DFT results

full-Heusler ScPd2Sn by r2SCAN => electron-phonon coupling constant λ 0.786, electrons' mean free path at 300 K 3.675 nm [experiment: electron–phonon coupling constant = 0.52 (polycrystal, by McMillan's formula, inverted McMillan formula from Tc and the Debye temperature)]
full-Heusler LiIrGa2 by r2SCAN => electron-phonon coupling constant λ 0.893, electrons' mean free path at 300 K 5.160 nm [experiment: electron–phonon coupling constant = 0.57 (polycrystal, by McMillan's formula, inverted McMillan formula from Tc and the Debye temperature)]
LaYGaIn (space group F-43m) by r2SCAN => electron-phonon coupling constant λ 0.331, electrons' mean free path at 300 K 8.059 nm
MgRh3B (space group Pm-3m) by r2SCAN => electron-phonon coupling constant λ 0.350, electrons' mean free path at 300 K 5.457 nm
Ge3C (space group R3m), -1.5% uniaxial strain along [11-20] by PBEsol => electron-phonon coupling constant λ 0.363, electrons' mean free path at 300 K 7.065 nm
SrMgAgAl2 (space group Imm2), on the lattice of SrMgInAl2 by PBEsol => electron-phonon coupling constant λ 0.387, electrons' mean free path at 300 K 8.580 nm
NbZrW (space group Imma) by r2SCAN => electron-phonon coupling constant λ 0.507, electrons' mean free path at 300 K 3.661 nm
V4CN3 (space group Cmm2), on the lattice of Ta4CN3 by r2SCAN (remark: doubtful) => electron-phonon coupling constant λ 1.073, electrons' mean free path at 300 K 0.886 nm
RuIr3 (space group Cmmm) by PBEsol => electron-phonon coupling constant λ 0.430, electrons' mean free path at 300 K 7.928 nm
bcc elemental sodium by r2SCAN => electron-phonon coupling constant λ 0.176, electrons' mean free path at 300 K 46.06 nm [experiment: electron–phonon coupling constant = 0.16 (empirical, from tunnelling, Tc and specific heat)]
PtCd3 (space group Pmmm), on the lattice of PtAu3 by r2SCAN => electron-phonon coupling constant λ 0.234, electrons' mean free path at 300 K 24.37 nm
B20 RhGe (space group P213) by PBEsol (remark: doubtful) => electron-phonon coupling constant λ 0.140, electrons' mean free path at 300 K 12.17 nm
RuIrGe2 (space group Pmc21) by r2SCAN => electron-phonon coupling constant λ 0.369, electrons' mean free path at 300 K 4.698 nm
SrAgZn2Ga (space group Imm2), on the lattice of SrMgZn2Ga by PBEsol => electron-phonon coupling constant λ 0.654, electrons' mean free path at 300 K 5.163 nm
CsCl-type ruthenium monoaluminide by r2SCAN => electron-phonon coupling constant λ 0.381, electrons' mean free path at 300 K 8.887 nm
Ti3W (space group Cmcm) by PBEsol (remark: doubtful) => electron-phonon coupling constant λ 1.619, electrons' mean free path at 300 K 1.095 nm
Zr2PtCuAl4 (space group Amm2) by r2SCAN => electron-phonon coupling constant λ 0.414, electrons' mean free path at 300 K 5.113 nm
Ti4CN3 (space group Cmmm) by PBEsol => electron-phonon coupling constant λ 0.490, electrons' mean free path at 300 K 5.926 nm
VWCN (space group Amm2), on the lattice of NbWCN by PBEsol (remark: doubtful) => electron-phonon coupling constant λ 0.096, electrons' mean free path at 300 K 17.98 nm
SrAlSi (space group Cmcm) by PBEsol => electron-phonon coupling constant λ 0.476, electrons' mean free path at 300 K 5.663 nm
Y3Ga (space group Pm-3m) by PBEsol => electron-phonon coupling constant λ 0.862, electrons' mean free path at 300 K 1.919 nm
BaAgAl2Si (space group Imm2) by r2SCAN => electron-phonon coupling constant λ 0.303, electrons' mean free path at 300 K 10.73 nm
Ti3InC (space group Cmmm), on the lattice of Ti3InN by r2SCAN => electron-phonon coupling constant λ 0.298, electrons' mean free path at 300 K 4.726 nm
LaNi (space group Cmcm) by PBEsol => electron-phonon coupling constant λ 0.589, electrons' mean free path at 300 K 3.556 nm